## NaBa4AuC2O10 in I-42m, at 12 GPa
DFT-LDA results
V/N: 13 Å^3/atom

## Pt2Ge in P-62m, on the lattice of Ni2Ge
LAK results
average DOS within approximately ±0.2 eV of the Fermi level: 0.159 states/eV per atom

## Li5AgCu4 in Cmmm, -2.25% uniaxial strain along [100], other dimensions held
MACE-MPA-0 (machine-learned potential) results
remark: without LO-TO splitting
highest-frequency Γ mode without LO–TO splitting: 416 1/cm

## Na2SnTeO6 in R3, +2% uniaxial strain along [0001]
MACE-MPA-0 (machine-learned potential) results
V/N: 14 Å^3/atom
observed: unstrained Na2SnTeO6 (P21/c): volume 11.35 Å³/atom (diffraction)

## Ti2Pt2S3Se5 in Pm, +0.75% uniaxial strain along [001]
rVV10 results
lattice parameter along the a axis: 6.296 Å
cell length b: 3.636 Å
c-axis lattice parameter: 11.31 Å
density ρ: 6.264 g cm⁻³
mean distance to the closest neighbouring atom: 2.501 Å
min. S–1NN distance: 2.445 Å

## K4SnPbSe2Te2 in Pm
DFT (r2SCAN) results
average distance from Pb to the nearest atom: 2.694 Å
average distance from Sn to the nearest atom: 2.574 Å

## Nb3Se2Te4 in P3m1
DFT (r2SCAN) results
remark: doubtful: it includes the strain energy of another functional's geometry
formation energy from the elements: -0.6 eV/atom

## RbBrF2 in P63/mmc, -2% biaxial strain in the (0001) plane
DFT (r2SCAN) results
V/N: 27 Å^3/atom

## MoSbBi in I4/mmm
r2SCAN+D3(BJ) results
calculated band-gap energy: 0.0 eV

## IrNi2ZnB in P4/mmm
hybrid DFT (HSE06) results
remark: without LO-TO splitting
highest-frequency Γ mode without LO–TO splitting: 730 1/cm

## hexagonal La2O3 in P-3m1, +3.6% shear strain between [1-100] and [0001]
hybrid DFT (HSE06) results
calculated minimum direct band gap: 5.411 eV
observed: La2O3 (C-form, Ia-3): optical gap 5.6 eV (film, onset of strong absorption, UV absorption edge)

## LuLaN2 in R-3m
DFT (PBEsol) results
wavenumber of the lowest-lying optical phonon at the Brillouin zone centre (negative if imaginary): -65.76 1/cm

## CsRbK2OI2 in I4mm
PET-MAD-S 1.6 (machine-learned potential) results
V/N: 39 Å^3/atom

## Be4SO3 in Amm2, -1% biaxial strain in the (001) plane
r2SCAN+D3(BJ) results
V/N: 9 Å^3/atom

## RbKZnSn in P21/m, +2.4% biaxial strain in the (001) plane
hybrid DFT (HSE06) results
energy difference ΔE with respect to the unstrained lattice: 1.867 meV per atom
average in-plane stress (tensile positive): 0.324 GPa

## Ru2AlSi2 in P-3m1
AM05 results
average DOS within approximately ±0.2 eV of the Fermi level: 0.601 states/eV per atom